the cesium nickel iodide CsNiI3 (P63/mmc, No. 194) was studied in DFT (r2SCAN), where its cell volume per atom equals 38.5 Å3/atom. In experiments on CsNiI3 (P63/mmc), the volume is 36.41 Å³/atom (100 K, diffraction).